Computed values

Compound, Space group, Case, experiment, Theory, Remark, Result
rhenium selenide sulfide (ReSeS), No. 10, -, -, SCAN+rVV10, -, density of states within about 0.4 eV of the Fermi level 0.325 states/eV per atom
TiNiCuAl intermetallic, No. 216, -, -, DFT (r2SCAN), -, volume 12.9 Å³ per atom
wurtzite AlSb, P63mc, +0.75% biaxial strain in the (0001) plane, "unstrained AlSb (zincblende, F-43m): smallest direct gap = 2.22 eV (298 K, electroreflectance)", DFT (r2SCAN), -, calculated smallest direct gap 1.263 eV
discandium carbide (Sc2C), No. 58, -, -, hybrid DFT (HSE06), doubtful: it includes the strain energy of another functional's geometry, energy relative to the R-3m structure 115.3 meV/atom
magnesium cadmium sulfide (MgCd2S3), No. 156, -, -, DFT-LDA, -, calculated smallest direct gap 1.583 eV
Zn4CdBeS2TeSe3, No. 1, -, -, MACE-MPA-0+D3(BJ) (machine-learned potential), -, transverse speed of sound in a polycrystal 2.231 km/s; elastic Debye temperature 264.6 K
Na3ClBr2, No. 164, -, -, PBEsol+SOC, -, hole mass (harmonic mean over directions) 1.044 m_e; shear modulus (Hill average) 13.01 GPa; Young's modulus (Hill average) 32.77 GPa; elastic constant C11 39.12 GPa; elastic constant C12 13.28 GPa
chlorine(V) fluoride (ClF5), No. 36, -, -, r²SCAN+D3(BJ), -, volume 13.9 Å³ per atom
cesium lanthanum yttrium sulfide (Cs3LaY2S6), No. 8, -, -, r²SCAN+SOC, doubtful: it includes the strain energy of another functional's geometry, energy of formation -2.16 eV per atom
InAlBAs3, P3m1, -, -, DFT (r2SCAN), without LO-TO splitting, top optical phonon 624 cm⁻¹
BiSbSe3, P2/m, -, -, r²SCAN+D3(BJ), -, volume 28.1 Å³ per atom
ordered SrCaMgAs0.5P1.5, No. 8, -, -, hybrid DFT (HSE06), -, shortest distance from Sr to its first shell of neighbours 3.111 Å; longest distance from Sr to its first shell of neighbours 3.241 Å
BiSrPO6, No. 149, -, -, DFT (PBEsol), -, elastic constant C33 118.2 GPa; elastic constant C44 40.47 GPa; Poisson's ratio (Hill average) 0.303; longitudinal speed of sound in a polycrystal 5.362 km/s; transverse speed of sound in a polycrystal 2.853 km/s; elastic Debye temperature 399.8 K
hafnium vanadium fluoride (HfVF6), No. 225, lattice fixed to that of HfNbF6, -, LDA+U, -, largest spin moment on one atom 2.645 μB
BaNa2SnS2Se2, C2, -, -, DFT (PBEsol), -, mean electron mass 0.30 electron masses
ordered PbZnS0.5Se1.5, No. 160, -, -, DFT (PBEsol), -, calculated band gap 0.36 eV
francium copper sulfide (FrCuS), No. 63, -, -, DFT (PBEsol), -, static permittivity 8.3
high-temperature Ru2Ge3, -, -, volume = 14.76 Å³/atom (diffraction), hybrid DFT (HSE06), -, volume 15.0 Å³ per atom
cesium sodium mercury fluoride (CsNaHgF6), No. 149, -, -, HISS+SOC, doubtful, calculated band gap 1.40 eV
RhIn, P63/mmc, on the lattice of PdIn, -, hybrid DFT (HSE06), doubtful, mean Fermi velocity 3.975 10⁵ m/s
Al2BP3, No. 156, at a pressure of 1.5 GPa, -, DFT (r2SCAN), -, lattice constant a 3.633 Å; lattice constant c 9.091 Å; density 2.519 g/cm³; mean distance to the nearest neighbour 2.163 Å; shortest distance from P to its first shell of neighbours 1.966 Å; longest distance from P to its first shell of neighbours 2.355 Å
titanium tungsten silicide (TiWSi4), No. 22, -, -, HSE12s, -, volume 13.5 Å³ per atom
TaRh2 intermetallic, No. 65, "(001) in-plane biaxial strain of +1.6%, no out-of-plane cell relaxation", -, DFT (r2SCAN), without LO-TO splitting, top optical phonon 222 cm⁻¹
iron cobalt silicide (FeCoSi2), No. 123, -, -, RPA@PBEsol, doubtful: it includes the strain energy of another functional's geometry, energy of formation -0.25 eV per atom